DFT results

* intermetallic Ag8In3Bi in R3m: r2SCAN volume 20.4 Å³/atom
* PbSe (lead monoselenide) in I4/mmm: HSE12 computed band gap 1.20 eV; vs observed: PbSe (phase not stated): band gap 0.27 eV (300 K, at L point)
* MoCoSi (molybdenum cobalt silicide) in F-43m: PBEsol volume 13.8 Å³/atom
* Se (elemental selenium) in Cmme: HSE06+D3 density 4.180 g/cm³, mean distance to the nearest neighbour 2.145 Å, lattice constant a 4.185 Å, lattice constant b 10.53 Å, lattice constant c 5.697 Å, mean distance from the Se site to its first shell of neighbours 2.145 Å; vs observed: Se (hexagonal-rhombohedral, gray, P3121): density 4.8 g/cm³
* NpN (neptunium mononitride) in Fm-3m: PBEsol+SOC density of states within about 0.2 eV of the Fermi level 1.909 states/eV per atom, largest spin moment on one atom 2.223 μB, largest orbital moment on one atom, in size 2.319 μB; vs observed: ordered moment 1.4 μB (polycrystal, for Np)
* Sr2SnO4 (distrontium stannate) in P42/ncm: r2SCAN onset of strong absorption (10 per μm) 4.754 eV, reflectance at 589 nm 10.23 %, refractive index at 589 nm 1.941, extinction coefficient at 589 nm 0.000, refractive index at 193 nm 2.447, extinction coefficient at 193 nm 0.574
* intermetallic Ta3Co7FeAl in P3m1: PBEsol volume 12.0 Å³/atom
* IrMo4Al5 in P4/mmm: PBEsol energy of formation -0.19 eV/atom